formula & symmetry & case & theory & remark & result & experiment \\
\hline
Ag2ZnSiS4 & Pc & +3% uniaxial strain along [010] & PBEsol & - & calculated minimum direct energy gap 1.744 eV & unstrained Ag2ZnSiS4 (Pc): optical gap = 3.28 eV \\
Bi$_{3}$SbO$_{2}$S$_{4}$ & Cm & at a pressure of 4.5 GPa & HSE06 & - & calculated minimum direct energy gap 1.720 eV & - \\
In$_{5}$BAlN$_{7}$ & R3m & - & PBEsol & - & calculated minimum direct energy gap 0.647 eV & - \\
SrLa2PbO6 & R-3 & - & RS-DDH & - & calculated minimum direct energy gap 4.981 eV & - \\
Cu2GeSe3 & Cc & +1.2% shear strain between [100] and [010] & r²SCAN0 & doubtful & calculated minimum direct energy gap 1.226 eV & unstrained Cu2GeSe3 (Cc): band gap = 0.81 eV (300 K, optical absorption edge) \\
C$_{4}$H$_{4}$Cl$_{2}$HgN$_{2}$O & P2$_{1}$/c & at a pressure of 3 GPa & LDA & - & calculated minimum direct energy gap 2.873 eV & - \\
Sn$_{3}$Ba$_{8}$GeP$_{8}$ & P1 & - & HSE06 & - & calculated minimum direct energy gap 0.935 eV & - \\
α-GeSe & Pnma & - & QSGW & - & calculated minimum direct energy gap 1.452 eV & smallest direct gap = 1.15 eV (single crystal, room-temperature absorption) \\
PtZrS$_{3}$Se & Pm & - & rev-vdW-DF2 & - & calculated minimum direct energy gap 0.763 eV & - \\
BiAuCs$_{2}$ & Cmcm & +3% (100) biaxial strain, out-of-plane dimension fixed & HSE06 & - & calculated minimum direct energy gap 1.087 eV; energy difference ΔE with respect to the unstrained lattice 7.462 meV atom⁻¹; direction-averaged in-plane stress σ$_{ip}$ (positive for tension) 0.790 GPa & - \\
Hg$_{2}$Cs$_{2}$Br$_{2}$I$_{3}$Cl & Pm & uniaxial [001] strain of +1.6%, laterally clamped & RS-DDH & doubtful: the cell may not be fully relaxed & calculated minimum direct energy gap 4.059 eV & - \\
ordered Ga$_{0.5}$Al$_{0.5}$As & P3m1 & lattice parameters set to GaAlP$_{2}$ values & PBEsol & - & calculated minimum direct energy gap 1.179 eV & - \\
C3H6S & P21/c & - & LDA & - & calculated minimum direct energy gap 1.701 eV & - \\
TaOBr$_{2}$I & C2/m & - & evGW0@r²SCAN & - & calculated minimum direct energy gap 3.434 eV & - \\
Zn$_{3}$HgCdS$_{5}$ & R3m & - & HSE06 & - & calculated minimum direct energy gap 1.783 eV & - \\
ordered AlI$_{0.5}$Br$_{0.5}$ & C2/m & lattice parameters set to Ga$_{2}$IBr values & r²SCAN-L & - & calculated minimum direct energy gap 0.868 eV & - \\
chalcopyrite AgGaS2 & I-42d & +0.8% biaxial strain in the (100) plane & evGW0@r²SCAN & - & calculated minimum direct energy gap 2.394 eV & unstrained AgGaS2 (I-42d): band gap = 2.7 eV \\
Cd$_{7}$S$_{2}$Se$_{2}$Te$_{3}$ & R3m & lattice parameters set to Hg$_{7}$S$_{2}$Se$_{2}$Te$_{3}$ values & HSE06 & - & calculated minimum direct energy gap 0.859 eV & - \\
C20H17ClN2O4 & P1 & at 3 GPa & optB88-vdW & - & calculated minimum direct energy gap 2.955 eV & - \\
PdSrBr$_{6}$ & R$\bar{3}$ & - & DD-PBE0 & - & calculated minimum direct energy gap 2.016 eV & - \\
Sb4SSeTe4 & - & sheet & HSE06@PBE & - & calculated minimum direct energy gap 1.232 eV & - \\
ordered GaSe$_{0.75}$S$_{0.25}$ & P3m1 & - & HSE06@PBE & - & calculated minimum direct energy gap 1.842 eV & - \\
NS$_{2}$ & P4$_{2}$nm & - & HSE06+D3(BJ) & - & calculated minimum direct energy gap 2.318 eV & - \\
C$_{22}$H$_{24}$S$_{2}$ & P$\bar{1}$ & at a pressure of 0.5 GPa & SCC-DFTB+LJ (tight binding) & - & calculated minimum direct energy gap 2.792 eV & - \\